Computed values

We ran hybrid DFT (HSE06) on ordered W0.75Mo0.25 (Cmcm) and found that its theoretical bandgap energy is 0.00 eV.
In experiments on unstrained YRuO3 (Pnma), the band gap is 0.07 eV (temperature dependence of resistivity). When perovskite YRuO3 (+2.4% equibiaxial strain in (010)) is calculated with DFT (PBEsol), the theoretical bandgap energy is 0.00 eV.
We ran hybrid DFT (HSE06) on LaPtSn3 (I4mm) and found that its theoretical bandgap energy is 0.00 eV.
When unstrained CaIn2O4 (orthorhombic, Pnma) is measured, the band gap is 3.88 eV (powder, diffuse reflectance). When calcium indate (Cmcm) (+1.5% equibiaxial strain in (100)) is calculated with r2SCANh, the theoretical bandgap energy is 3.06 eV.
When SrLaPSe (R3m) (-0.8% equibiaxial strain in (0001)) is calculated with hybrid DFT (HSE06), the theoretical bandgap energy is 1.56 eV.
When Pb6S2SeTe3 (C2/m) is calculated with mBEEF, the theoretical bandgap energy is 0.89 eV.
We ran SOGGA11-X on antiperovskite Sr3SnO (Pm-3m) and found that its theoretical bandgap energy is 1.46 eV.
When lithium sodium sulfate (I-4) (at the lattice parameters of NaLiSeO4) is calculated with SCAN0, the theoretical bandgap energy is 8.20 eV.
When Sn2Pb2S2TeSe (Pm) (+1.2% uniaxial strain along [100]) is calculated with GW (G₀W₀@PBEsol), the theoretical bandgap energy is 0.93 eV.
We ran hybrid DFT (HSE06) on Ca2ZnGa3Al4 (P-4m2) and found that its theoretical bandgap energy is 0.00 eV.
We ran hybrid DFT (HSE06) on Y3LuGa4 (Cm) and found that its theoretical bandgap energy is 0.00 eV.
When Ba3Sr2CaF6 (C2/m) is calculated with DFT (PBEsol), the theoretical bandgap energy is 0.00 eV.